Computed values

compound & symmetry & system & functional & average volume per atom [Å³ per atom] & experiment \\
\hline
Ba2CuAuO4 & P4/mmm & -2% biaxial strain in the (100) plane & r²SCAN & 16 & - \\
Cr4N & Cmmm, #65 & - & SCAN & 10 & - \\
SrAlPt2Sn & I-4m2, #119 & - & PET-MAD-S 1.6 (machine-learned potential) & 22 & - \\
TiTaWAl & P4mm, #99 & - & PET-OMat-S (machine-learned potential) & 17 & - \\
SnSi4Ge2C & Cm, #8 & biaxial ε∥ = -1.5%, (001) plane & r²SCAN & 19 & - \\
ordered Al1.25Ga0.75O3 & P1, #1 & - & optB88-vdW & 9 & - \\
LiBC & P-6m2 & - & LDA & 7 & - \\
Sn2SiGeSe8 & P-1 & - & LDA & 23 & - \\
MoPt2 & Immm, #71 & uniaxial strain ε = -2% along [010] & HSE06 & 15 & unstrained MoPt2 (Immm): volume = 14.77 Å³/atom (diffraction) \\
CsRbS & P42/mmc, #131 & - & HSE06 & 43 & - \\
Ca3VN3 & Cmcm & - & r²SCAN & 16 & volume = 16.04 Å³/atom (diffraction) \\
Y2RuZn & P4/mmm, #123 & - & HSE06 & 21 & - \\
InGaAsP & P-4m2, #115 & - & r²SCAN & 24 & - \\
Ta2CoRu5 & I4/mmm, #139 & - & LDA & 14 & - \\
Hf4InPC2 & P-6m2, #187 & - & PET-MAD-S 1.6 (machine-learned potential) & 16 & - \\
ordered Sn0.5Ge0.25Si0.25 & R3m, #160 & biaxial ε∥ = +1.5%, (0001) plane & LDA & 28 & - \\